Benchmark for Heusler Co2MnSi (Fm-3m)

Resistivity at 300 K. In the lab it is 21.7 μΩ cm (full-Heusler, 300 K, given as conductivity). Calculations give 11 μΩ cm with DFT-PBEsol and 10.57 μΩ cm with phonons alone in PBEsol, with the spins held in order, at 300 K.

Net moment. Measurements give 1.27 μB (saturation moment per atom, ground state), 1.242 μB (saturation moment per atom, L2_1 Heusler, 5 K, SQUID magnetometry) and 1.25 μB (saturation moment per atom, L2_1 Heusler). Calculations give 1.25 μB/atom with revPBE, 1.25 μB/atom with vdW-DF2, 1.252 μB/atom with PBE0, 1.25 μB/atom with v2-sregTM, 1.25 μB/atom with rVV10, 1.25 μB/atom with optB86b-vdW, 1.25 μB/atom with BEEF-vdW, 1.259 μB/atom with DFT-HSE06, 1.25 μB/atom with DFT-r2SCAN, 1.258 μB/atom with HSEsol, 1.249 μB/atom with DFT (LDA), 1.25 μB/atom with AM05, 1.25 μB/atom with DFT-PBE and 1.25 μB/atom with r2SCANh.

Volume. In the lab it is 11.09 Å³/atom (diffraction). Calculations give 10.66 Å³/atom with HSEsol, 11.62 Å³/atom with BLYP, 10.46 Å³/atom with DFT (LDA), 10.74 Å³/atom with DFT-PBEsol, 11.16 Å³/atom with PET-OMat-S (machine-learned potential), 11.17 Å³/atom with SevenNet-l3i5 (machine-learned potential), 10.94 Å³/atom with vdW-DF3-opt2, 10.88 Å³/atom with DFT-r2SCAN, 10.96 Å³/atom with optB86b-vdW, 10.97 Å³/atom with DFT-HSE06, 10.8 Å³/atom with SCAN, 11.14 Å³/atom with DFT-PBE, 10.7 Å³/atom with AM05 and 10.94 Å³/atom with PBE0.